## Mg2C3 [Pnnm], interstitial Li
the study of a defect (r2SCAN, against HSE06's band edges) results
E_f(defect) at E_F = (E_V + E_C)/2 for the most favorable chemical potentials: 0.36 eV
ΔE_f of the interstitial (E_F at mid-gap, μ of the pure element): 0.14 eV

## orthorhombic ScPtSi(2 1 0) surface [Pnma]
r²SCAN results
work function φ: 4.00 eV

## rhombohedral NaInS2 [R-3m]
r2SCAN+rVV10 results
formation energy of the most stable exchange antisite pair: 1.43 eV

## HgSO4 [Pmn21]
r²SCAN results
theoretical energy gap: 1.99 eV
measured: band gap = 4.13 eV (298 K, UV-Vis-NIR transmittance)

## Sc6Mg2O [P-3m1]
r²SCAN results
remark: the magnetic order is undecided
net spin moment: 0.29 μB/atom

## Bi3InTe6 [R3m]
HSE06+D3 results
theoretical minimum direct band gap: 0.76 eV
theoretical E_g^SOC: 0.00 eV
mass density: 7.92 g/cc
E_hull (compound itself excluded from the hull): 7 meV per atom

## L21 Fe2CrAl
r²SCAN results
highest magnetic moment on any atom: 2.40 Bohr magnetons
volume magnetization μ_0M: 0.00 T
Fermi-level spin polarization magnitude: 0.00 %
measured: saturation moment per atom = 0.3952 μB (2 K, SQUID)

## tetragonal NaAlTe2 [I4/mcm]
DD-r2SCANH with spin-orbit coupling results
smallest vertical gap relative to the band gap E_g, both from DD-r2SCANH: 0.10 eV

## monoclinic Ca2Pd2Sb(1 0 1) surface [C2/c]
RPBE results
*OH adsorption energy ΔE from RPBE: -1.20 eV

## trigonal MgNiSb2 [P-3m1]
r²SCAN results
theoretical energy gap: 0.00 eV

## tetragonal ScHf2Sb(1 1 0) surface [I-4]
r²SCAN results
work function φ: 3.21 eV

## LaSi2 [P6/mmm]
r²SCAN results
net spin moment: 0.00 μB/atom

## tetragonal Cd4BeTe5 [I-4], Na-on-Be substitution (NaBe)
the study of a defect (r2SCAN+rVV10, against HSE06's band edges, with one trapped carrier's self-interaction removed) results
E_f(defect) at E_F = (E_V + E_C)/2 for the most favorable chemical potentials: 0.74 eV
ΔH_f of the defect at E_F = E_VBM + E_g/2 on its energetically preferred site, in its most favorable growth limit: 0.74 eV

## alpha2-Ti3Ga, spin-restricted
r²SCAN results
mass density: 5.48 g/cc
E_coh per atom: 4.57 eV atom⁻¹
electronic density of states at the Fermi level N(E_F): 0.598 per eV per atom

## monoclinic K2Cd2O3(0 1 1) surface [P21/c]
r²SCAN results
γ_surf: 0.58 J/m^2

## Ta3SiC2 [P63/mmc], interstitial F
r²SCAN results
remark: with the framework broken
E_bind (single F interstitial): 1.53 eV

## Ag3VO4 [C2/c]
HSE06 results
static dielectric constant κ: 10.0
measured: static permittivity = 13 (polycrystal, 92% dense, 298 K, AC impedance spectroscopy)

## orthorhombic YAl [Cmcm]
r²SCAN results
modulus of rigidity: 36 GPa
tensile modulus: 92 GPa

## rhombohedral RbMo6Se7 [R-3]
r²SCAN results
modulus of rigidity: 14 GPa
tensile modulus: 37 GPa

## D022 TiAl3(0 0 1) surface
the study of adsorption in HSE06 (starting from r2SCAN's structures) results
hydrogen adsorption energy calculated with the HSE06 hybrid functional: -0.89 eV

## monoclinic LuBi7V24O72 [C2]
r²SCAN results
volume per atom: 15.2 Å³ per atom

## A15 Nb3Sb
PBEsol results
mean energy for a set of vacant lattice sites: 2.73 eV

## tetragonal Ba3Ga2O6 [I4/mmm]
r²SCAN results
mass density: 6.33 g/cc
E_hull (compound itself excluded from the hull): 80 meV per atom
E_coh per atom: 5.16 eV atom⁻¹

## tetragonal Sc2Te [P4/nmm]
r2SCAN+rVV10 results
remark: the magnetic order is undecided
highest magnetic moment on any atom: 0.46 Bohr magnetons
volume magnetization μ_0M: 0.00 T
Fermi-level spin polarization magnitude: 0.00 %
energy change from FM to the most stable non-FM ordering: -2 meV per magnetic atom